{"compound": "cubic RuZn6", "space_group": "#225", "method": "GGA-PBEsol", "bulk modulus B0 [GPa]": 123}
{"compound": "tetragonal In4AsSb3", "space_group": "#115", "method": "HSE", "calculated band-gap energy [eV]": 0.21}
{"compound": "monoclinic Hf3SnSe6Te2", "space_group": "#10", "method": "r2SCAN+D3(BJ)", "E_f [eV/atom]": -1.13}
{"compound": "Al5As4Sb", "space_group": "R3m", "method": "r²SCAN", "E_f [eV/atom]": -0.53}
{"compound": "hexagonal ScSe", "space_group": "#187", "method": "GGA-PBEsol", "electronic density of states near the Fermi level (within about 0.2 eV) [states/eV per atom]": 1.363, "Fermi velocity averaged over the Fermi surface [10⁵ m/s]": 2.311, "modulus of rigidity (Hill average) [GPa]": 59.07, "isotropic Young's modulus in the Voigt–Reuss–Hill (VRH) scheme [GPa]": 145.4, "C11 [GPa]": 140.7, "C12 [GPa]": 55.01}
{"compound": "tetragonal AuIn3Sb2Te2", "space_group": "#115", "system": "in the unit cell of AgIn3Sb2Te2", "method": "SevenNet-0 (machine-learned potential)", "remark": "without LO-TO splitting", "maximum zone-center phonon frequency (no LO-TO splitting) [cm^-1]": 155}
{"compound": "trigonal SrCa2As2", "space_group": "#164", "system": "-1.2% isotropic strain within the (0001) plane", "method": "r2SCANh", "calculated band-gap energy [eV]": 2.45}
{"compound": "trigonal LiIrS2", "space_group": "#164", "method": "GGA-PBEsol", "volume [A^3/atom]": 15.6}
{"compound": "cubic GeSi5N8", "space_group": "#216", "method": "PET-OMat-S (machine-learned potential)", "average lattice thermal conductivity at 300 K [W m-1 K-1]": 65.41, "κl,avg (300 K, no isotope scattering) [W m-1 K-1]": 69.84}
{"compound": "orthorhombic IrC2", "space_group": "#71", "system": "in the unit cell of IrB2", "method": "GGA-PBEsol", "electronic density of states near the Fermi level (within about 0.4 eV) [states/eV per atom]": 0.494, "maximum phonon frequency at Γ (simulation cell) [cm^-1]": 1013}
{"compound": "OsGaTl", "space_group": "I4mm", "method": "PET-OMat-S (machine-learned potential)", "volume [A^3/atom]": 18.4}
{"compound": "Li2SnF6", "space_group": "P-31m", "method": "TM", "volume [A^3/atom]": 10.5}
{"compound": "tetragonal IrPt2Sn", "space_group": "#123", "method": "r2SCAN+rVV10", "electronic density of states near the Fermi level (within about 0.2 eV) [states/eV per atom]": 0.526, "Fermi velocity averaged over the Fermi surface [10⁵ m/s]": 3.465}
{"compound": "tetragonal WRu2Ge", "space_group": "#123", "method": "HSE", "electronic density of states near the Fermi level (within about 0.2 eV) [states/eV per atom]": 0.443, "Fermi velocity averaged over the Fermi surface [10⁵ m/s]": 6.336, "modulus of rigidity (Hill average) [GPa]": 124.2, "isotropic Young's modulus in the Voigt–Reuss–Hill (VRH) scheme [GPa]": 327.8, "C11 [GPa]": 541.5, "C12 [GPa]": 145.7}
{"compound": "α-PbO2-type GeO2", "system": "strained +3% in shear between [010] and [100]", "method": "HSE06+BSE", "BSE refractive index at 589 nm": 2.020, "expt.": "unstrained GeO2 (amorphous): refractive index 1.61 (at 587.1 nm)"}
{"compound": "wurtsalt ZnZrN2", "system": "+1.5% isotropic strain within the (0001) plane", "method": "DFT-LDA", "strain energy per atom [meV/atom]": 7.366, "average in-plane stress (tensile positive) [GPa]": 6.503}
{"compound": "tetragonal Mg5PdSn", "space_group": "#123", "method": "PET-MAD-S 1.6 (machine-learned potential)", "remark": "without LO-TO splitting", "maximum zone-center phonon frequency (no LO-TO splitting) [cm^-1]": 279}
{"compound": "orthorhombic Sr4AgAu3P2Sb2", "space_group": "#44", "method": "GGA-PBEsol", "electronic density of states near the Fermi level (within about 0.4 eV) [states/eV per atom]": 0.237, "modulus of rigidity (Hill average) [GPa]": 32.83, "isotropic Young's modulus in the Voigt–Reuss–Hill (VRH) scheme [GPa]": 83.28, "maximum phonon frequency at Γ (simulation cell) [cm^-1]": 239.7, "mixing enthalpy with respect to P-6m2 Sr2Ag2PSb and P-6m2 Sr2Au2PSb [meV/atom]": 2.353, "Poisson's ratio (Hill)": 0.268}
{"compound": "rhombohedral LaAlO3", "space_group": "#167", "system": "-1.2% strain applied along the [1-100] axis", "method": "r²SCAN", "remark": "doubtful: the cells may differ in a second way, such as a distortion that only some of them made, so their differences needn't come from the stated change", "lattice contribution to the thermal conductivity normal to the c axis at 300 K [W m-1 K-1]": 11.51, "κph ∥ c at 300 K [W m-1 K-1]": 11.08, "expt.": "unstrained LaAlO3 (R-3c): thermal conductivity 11.5 W/(m K) (295 K, dc heated bar), thermal conductivity 9 W/(m K) (295 K)"}
{"compound": "rhombohedral Ga3AlP3Sb", "space_group": "#160", "method": "PET-OMAD-S (machine-learned potential)", "E_f [eV/atom]": -0.31}
{"compound": "orthorhombic Ba6SrCa2Zn3", "space_group": "#35", "system": "+1.5% isotropic strain within the (001) plane", "method": "GGA-PBEsol", "lowest optical phonon frequency at Γ (imaginary shown as negative) [cm^-1]": 35.94}
{"compound": "tetragonal CrRh4", "space_group": "#87", "system": "uniaxial ε_[100] = +1%, ε⊥ = 0", "method": "SevenNet-0 (machine-learned potential)", "remark": "without LO-TO splitting", "maximum zone-center phonon frequency (no LO-TO splitting) [cm^-1]": 193}
{"compound": "orthorhombic Cu2CdPbS2Se2", "space_group": "#42", "method": "GGA-PBEsol", "electronic density of states near the Fermi level (within about 0.2 eV) [states/eV per atom]": 0.269, "modulus of rigidity (Hill average) [GPa]": 18.72, "isotropic Young's modulus in the Voigt–Reuss–Hill (VRH) scheme [GPa]": 51.11, "Poisson's ratio (Hill)": 0.365, "polycrystalline longitudinal sound velocity [km/s]": 3.829, "vt (polycrystal) [km/s]": 1.765}
{"compound": "ReFeB2", "space_group": "Amm2", "method": "BLYP", "electronic density of states near the Fermi level (within about 0.2 eV) [states/eV per atom]": 0.611, "Fermi velocity averaged over the Fermi surface [10⁵ m/s]": 3.304, "spin polarisation of the electronic states near the Fermi level [%]": -40.01, "maximum atom-resolved spin moment [μB]": 1.554}